Simulation summary

Crystal	Space group	Case	Method	Remark	Result	observed
In4Se3S	P1	-	LDA	-	average electron effective mass 0.23 mₑ	-
(110) Ti3MoRh2 surface	P4/mmm	6.6 Å film	LDA	-	near-Fermi-level density of states (DOS, window half-width ≈ 0.2 eV) 1.027 states/eV per atom	-
Li2NiIn	F-43m	Au atom occupying a Li lattice site (Au_{Li}) (next to 4 Li and 4 Ni), 1 in 16	r2SCAN+rVV10	doubtful: it includes the strain energy of another functional's geometry	ΔE_sub -0.63 eV	-
LaRu2Sb2	-	(101)-oriented slab, about 8 Å thick (on the ordered crystal's own axes)	r2SCAN	-	WF 4.53 eV	-
(010) Ba2GeNAs surface	P21/m	4.2 Å film	optPBE-vdW	-	ionization potential (IP) 3.19 eV	-
(100) B3N2As surface	I-4m2	7.1 Å film	r2SCAN	-	surface energy γ 0.58 J/m^2	-
CdSn2O2Br2	C2/m	free-standing 2D crystal, 1 layer	r2SCAN+rVV10	-	cleaving energy 0.28 J/m^2	-
(110) TaNi2Al3 surface	P4/mmm	6.1 Å film	HSE06	-	calculated band-gap energy 0.00 eV	-
Ta3Nb5C6Si2	P3m1	W atom occupying a Ta lattice site (W_{Ta}) (site 3 of 3), 16.7% W	r2SCAN	-	cell length a 3.188 Å; unit cell dimension c 22.65 Å; average distance from the dopant site to its 3 nearest neighbors 2.153 Å; lattice volume change on a per-atom basis -0.409 %	-
vanadium(IV) oxide(R)	-	(100) surface, 4.5 Å film	r2SCAN	-	near-Fermi-level density of states (DOS, window half-width ≈ 0.2 eV) 0.357 states/eV per atom; electron spin polarization in an energy window around EF 100 %; highest spin magnetic moment among all atomic sites 1.103 Bohr magnetons	-
CuAl2Se4	I-42m	-	HSE06	-	calculated band-gap energy 0.00 eV	-
Ga2SeS	-	neutral Se-on-Ga antisite defect (Se_{Ga}) (next to 1 Ga, 1 S and 2 Se) in a sheet, 32-atom cell	HSE06	doubtful	calculated maximum bandgap in the neighbourhood of the Fermi energy 1.083 eV	-
BaLaBi	I4/mmm	-	HSE06	-	calculated band-gap energy 0.00 eV	-
La3CuN3	P4/mmm	-	optPBE-vdW	-	near-Fermi-level density of states (DOS, window half-width ≈ 0.4 eV) 0.237 states/eV per atom	-
LaNb2Al4	I4/mmm	neutral Nb monovacancy (V_{Nb}), 28-atom cell	PBEsol	-	near-Fermi-level density of states (DOS, window half-width ≈ 0.4 eV) 0.704 states/eV per atom	-
PtZn8	I4/mmm	-	vdW-DF3-opt2	-	near-Fermi-level density of states (DOS, window half-width ≈ 0.4 eV) 0.276 states/eV per atom	-
Al6As5Sb	R3	neutral Sb-on-As antisite defect (Sb_{As}) (site 3 of 3), 48-atom cell, from the pure elements	r2SCAN-L	-	E_form 0.89 eV	-
SnSb2Te4	R-3m	Na atom occupying a Sb lattice site (Na_{Sb}), 1 in 8	LAK	doubtful: it includes the strain energy of another functional's geometry	ΔE_sub -1.22 eV	-
Au2AgAl	P4/mmm	neutral Ag-on-Au antisite defect (Ag_{Au}), 32-atom cell, from the pure elements	PBEsol	-	E_form 0.31 eV	-
Ca4Bi2Sb	I-42d	neutral Sb-on-Bi antisite defect (Sb_{Bi}), 28-atom cell, from the pure elements	WC	doubtful: it includes the strain energy of another functional's geometry	E_form -0.28 eV	-
(110) K3CrH6 surface	Fm-3m	11.9 Å film	PBEsol	-	surface energy γ 0.36 J/m^2	-
YGe2TaO8	I-4m2	-	rev-vdW-DF2	-	calculated maximum bandgap in the neighbourhood of the Fermi energy 3.649 eV; calculated energy gap between occupied and unoccupied states 3.649 eV	-
Zr6AlC4	P21/m	Pb substituting for Al, 1 in 4	MS0	-	near-Fermi-level density of states (DOS, window half-width ≈ 0.4 eV) 0.329 states/eV per atom	-
LiSnS2	R-3m	-	HSE06	-	calculated band-gap energy 0.00 eV	-
matlockite-type bismuth(III) oxybromide	-	-	rev-vdW-DF2	-	atomic volume 21.2 Å³/atom	volume = 20.64 Å³/atom (diffraction)
HfZr5Al2N2	Amm2	-	AM05	-	near-Fermi-level density of states (DOS, window half-width ≈ 0.4 eV) 0.601 states/eV per atom	-
(10-10) SrLa2Cu6 surface	P6/mmm	19.1 Å film	HSEsol	doubtful: it includes the strain energy of another functional's geometry	surface energy γ 1.18 J/m^2	-
trisilver arsenate	P-43n	Ti atom occupying an As lattice site (Ti_{As}), 1 in 4	PET-MAD-S 1.6 (machine-learned potential)	-	ΔE_sub -4.36 eV	-
Au2In2BiSb	P-4m2	Sn atom occupying an In lattice site (Sn_{In}) (site 1 of 2), 25% Sn	HSE06	-	near-Fermi-level density of states (DOS, window half-width ≈ 0.4 eV) 0.348 states/eV per atom	-
FeSi-type ruthenium monosilicide	P213	Ni atom occupying a Si lattice site (Ni_{Si}), 1 in 16	PBEsol	doubtful: the moment doesn't fit the electron count, so bands are partly filled on this k-mesh	net magnetic moment of the simulation cell (spin only) 0.611 Bohr magnetons; highest spin magnetic moment among all atomic sites 0.218 Bohr magnetons	-
(11-20) ThCd2 surface	P6/mmm	7.5 Å film	HSE06	-	calculated band-gap energy 0.00 eV	-
Ti6GaC	R-3	(11-20) surface, 11.6 Å film	HISS	-	near-Fermi-level density of states (DOS, window half-width ≈ 0.2 eV) 0.545 states/eV per atom	-